Calculated properties

Crystal & Symmetry & System & Method & Formation energy [eV per atom] & experiment \\
\hline
Mg$_8$Ni$_7$ZnBi$_8$ & F$\bar{4}$3m & - & r2SCAN+rVV10 & -0.20 & - \\
Th$_3$Te & Pbcm & - & DFT-PBEsol & -0.41 & - \\
Na$_2$BiNbO$_6$ & R3 & - & SCAN & -1.93 & - \\
Sr$_5$Nb$_2$O$_{10}$ & P1 & - & r2SCAN+rVV10 & -3.20 & - \\
TaGa & Cmcm & - & DFT-r2SCAN & -0.27 & - \\
Ca$_2$CuMoO$_6$ & P$\bar{1}$ & - & r2SCAN+U & -2.37 & - \\
NaTa$_3$N$_4$ & P$\bar{3}$m1 & - & DFT-r2SCAN & -1.06 & - \\
ZnFe$_3$Ga$_{28}$N$_{32}$ & P3m1 & - & DFT-PBEsol & -0.45 & - \\
Ta$_9$Au$_2$ & I4/mmm & - & DFT-r2SCAN & -0.02 & - \\
3R-MoSe2 & R3m & - & r2SCAN+rVV10 & -0.75 & MoSe2 (P63/mmc): formation enthalpy -234.2 kJ/mol (powder, 298.15 K, fluorine-combustion calorimetry) \\
CsY$_{18}$N$_{18}$ & Cmmm & spin polarisation off & r2SCAN+rVV10 & -1.89 & - \\
MoIrPd & P2/m & - & DFT-r2SCAN & -0.21 & - \\
TlSi15As & P3m1 & - & DFT-r2SCAN & 0.03 & - \\
TiVCo2SnBi & P-4m2 & - & DFT-r2SCAN & -0.16 & - \\
Co$_3$SbTe$_2$ & Cmcm & - & DFT-r2SCAN & -0.02 & - \\
rubidium auride (RbAu) & Pm$\bar{3}$m & - & DFT-r2SCAN & -0.31 & - \\
NiTi$_{11}$O$_{24}$ & Pmmm & - & DFT-r2SCAN & -3.09 & - \\
CeV$_2$O$_7$ & Pa$\bar{3}$ & - & r2SCAN+U & -2.75 & - \\
La$_2$In$_3$Bi$_3$ & Pmmm & - & r2SCAN+rVV10 & -0.64 & - \\
BaGa$_2$Te$_4$ & Fddd & - & r2SCAN+rVV10 & -0.92 & - \\
SrNi$_2$V$_2$O$_8$ & R$\bar{3}$ & - & r2SCAN+U & -2.27 & - \\
Cs$_2$SrTaO$_3$F$_3$ & R3m & - & DFT-r2SCAN & -3.24 & - \\
WTc2Si & Fm-3m & - & DFT-r2SCAN & -0.32 & - \\
W$_5$Si$_6$ & I4/mmm & - & DFT-r2SCAN & -0.25 & - \\